Computed values

Q: What does r2SCAN meta-GGA give for orthorhombic Ba2OBr2 [Ibam]?
A: The electronic dielectric constant is 3.25, the lowest optical phonon frequency at Γ is 58 cm⁻¹, the highest optical phonon frequency for q → 0 including the nonanalytic term is 408 cm⁻¹ and the mean polar phonon frequency is 87 cm⁻¹.

Task: estimate the r2SCAN meta-GGA result for orthorhombic RbCdScTe3 [Cmcm].
Answer: electronic dielectric constant 6.94, lowest optical phonon frequency 35 cm⁻¹, highest optical phonon frequency for q → 0 including the nonanalytic term 227 cm⁻¹, maximum principal refractive index n_max 2.85 and largest principal component of the Born dynamical charge on scandium 5.01 e

Q: What does r2SCAN meta-GGA give for monoclinic Tl2Hg3S4 [C2/c]?
A: The electronic dielectric constant is 8.35.

Q: What does r2SCAN meta-GGA give for LuAgCdSe3 [Imm2]?
A: The electronic dielectric constant is 8.85.

Q: What does r2SCAN meta-GGA give for orthorhombic BaNbO2N [Pmc21]?
A: The electronic dielectric constant is 5.82, the lowest optical phonon frequency is 87 cm⁻¹, the highest optical phonon frequency for q → 0 including the nonanalytic term is 973 cm⁻¹, the maximum principal refractive index n_max is 2.47 and the largest principal component of the Born dynamical charge on niobium is 6.94 e.

Task: estimate the r2SCAN meta-GGA result for monoclinic Zn7BeSi4O16 [P2].
Answer: electronic dielectric constant 3.20, lowest optical phonon frequency at Γ 100 cm⁻¹ and highest optical phonon frequency for q → 0 including the nonanalytic term 1021 cm⁻¹

Task: estimate the r2SCAN meta-GGA result for monoclinic BaBiS2F [P21/m].
Answer: electronic dielectric constant 7.04

Q: What does r2SCAN meta-GGA give for Li2TaSbO6 [P-1]?
A: The electronic dielectric constant is 3.53, the lowest optical phonon frequency at Γ is 39 cm⁻¹, the highest optical phonon frequency for q → 0 including the nonanalytic term is 778 cm⁻¹, the lowest polar phonon frequency is 224 cm⁻¹ and the zero-frequency birefringence is 1.87.

Task: estimate the r2SCAN meta-GGA result for SbS2 [C2/m].
Answer: electronic dielectric constant 9.24

Q: What does r2SCAN meta-GGA give for cubic Ra4PtSe3 [Pm-3m]?
A: The electronic dielectric constant is 5.71.

Q: What does r2SCAN meta-GGA give for monoclinic SbI3 [C2/m]?
A: The electronic dielectric constant is 5.75, the lowest optical phonon frequency at Γ is 14 cm⁻¹, the highest optical phonon frequency for q → 0 including the nonanalytic term is 197 cm⁻¹ and the mean polar phonon frequency is 23 cm⁻¹.
Measurements on SbI3 (R-3) find an electronic permittivity of 5.3 (in the basal plane).

Task: estimate the HSE06 hybrid DFT result for orthorhombic Na3(N3)2F [Immm].
Answer: electronic dielectric constant 2.20, lowest optical phonon frequency at Γ -63 cm⁻¹ and highest optical phonon frequency for q → 0 including the nonanalytic term 2332 cm⁻¹

Q: What does r2SCAN meta-GGA give for double perovskite Cs2AgInBr6 [Fm-3m]?
A: The electronic dielectric constant is 4.14.

Task: estimate the r2SCAN meta-GGA result for orthorhombic Na2PtS2 [Cmc21].
Answer: electronic dielectric constant 5.75

Q: What does r2SCAN meta-GGA give for cubic Na3AgBr4 [Pm-3m]?
A: The electronic dielectric constant is 3.37.

Task: estimate the r2SCAN meta-GGA result for cubic CsAlO2 [Fd-3m].
Answer: electronic dielectric constant 3.08, lowest optical phonon frequency at Γ 74 cm⁻¹ and highest optical phonon frequency for q → 0 including the nonanalytic term 920 cm⁻¹

Q: What does DFT (PBEsol) give for Bi2ZnPdO6 [P21/c]?
A: The electronic dielectric constant is 10.55, the lowest optical phonon frequency at Γ is 60 cm⁻¹, the highest optical phonon frequency for q → 0 including the nonanalytic term is 585 cm⁻¹ and the mean polar phonon frequency is 142 cm⁻¹.

Q: What does r2SCAN meta-GGA give for rhombohedral Na2CuSbBr6 [R3]?
A: The electronic dielectric constant is 4.07.

Task: estimate the r2SCAN meta-GGA result for ZnBe2F6 [C2].
Answer: electronic dielectric constant 1.88, lowest optical phonon frequency at Γ 80 cm⁻¹, highest optical phonon frequency for q → 0 including the nonanalytic term 965 cm⁻¹ and total hyperbolic bandwidth 319 cm⁻¹

Task: estimate the r2SCAN meta-GGA result for rhombohedral TlNbWO6 [R3m].
Answer: electronic dielectric constant 5.70, lowest optical phonon frequency at Γ 104 cm⁻¹ and highest optical phonon frequency for q → 0 including the nonanalytic term 951 cm⁻¹

Task: estimate the r2SCAN meta-GGA result for rock-salt SrTe [Fm-3m].
Answer: electronic dielectric constant 5.31, lowest optical phonon frequency at Γ 117 cm⁻¹ and highest vibrational frequency 164 cm⁻¹

Task: estimate the r2SCAN meta-GGA result for monoclinic IrSi3As3 [Cm].
Answer: electronic dielectric constant 15.12

Task: estimate the r2SCAN meta-GGA result for rhombohedral Cs8Ta7SbF48 [R3].
Answer: electronic dielectric constant 2.05, lowest optical phonon frequency at Γ 14 cm⁻¹ and highest optical phonon frequency for q → 0 including the nonanalytic term 688 cm⁻¹

Task: estimate the r2SCAN meta-GGA result for monoclinic Li2SnO2 [P21/m].
Answer: electronic dielectric constant 4.75